Calculated properties

Q: What does DFT (PBEsol) give for a (110)-oriented surface of tetragonal BNbO4 in I41/amd (4.4 Å thin film)?
A: The calculated smallest valence-to-conduction band gap at the same k-point is 2.564 eV.

Task: estimate the PBE+D3 result for the (11-20) surface of ilmenite-type MgSnO3 in R-3 (7.9 Å film).
Answer: calculated smallest valence-to-conduction band gap at the same k-point 1.360 eV

Q: What does DFT (r2SCAN) give for a (11-20)-oriented surface of CuPt-ordered InAs0.5Sb0.5 (4.5 Å thin film)?
A: The calculated smallest valence-to-conduction band gap at the same k-point is 1.797 eV.
Experimentally, InAs0.5Sb0.5 (alloy, zinc blende, F-43m) has a band gap of 0.11 eV (film, 5 K, magneto-infrared transmission).

Task: estimate the DFT (PBEsol) result for the (11-20) surface of CdPbSSe in R3m (4.1 Å film).
Answer: calculated smallest valence-to-conduction band gap at the same k-point 2.140 eV

Task: estimate the HSE06@PBE result for a (10-10)-oriented surface of 4H-SiC (hydrogen-terminated film, 5.3 Å thick).
Answer: calculated smallest valence-to-conduction band gap at the same k-point 4.226 eV
Experimentally, bulk SiC (3C, F-43m) has a smallest direct gap of 6.0 eV (298 K).

Q: What does hybrid DFT (HSE06) give for a (010)-oriented surface of monoclinic Ge2BiSbTe5 in Cm (12.3 Å thin film) (remark: doubtful: the k-mesh, or the interpolation on it, may be too coarse)?
A: The calculated smallest valence-to-conduction band gap at the same k-point is 1.204 eV.

Q: What does HSE06@PBE give for rhombohedral ordered Hg0.5Zn0.5S in R3m?
A: The calculated smallest valence-to-conduction band gap at the same k-point is 1.405 eV.

Q: What does PBE0@PBE give for a sheet of 3R-WS2 in R3m (5 layers)?
A: The calculated smallest valence-to-conduction band gap at the same k-point is 2.797 eV.
Experimentally, bulk WS2 (3R, R3m) has a smallest direct gap of 2.06 eV (77 K, A exciton transition energy, exciton binding not added).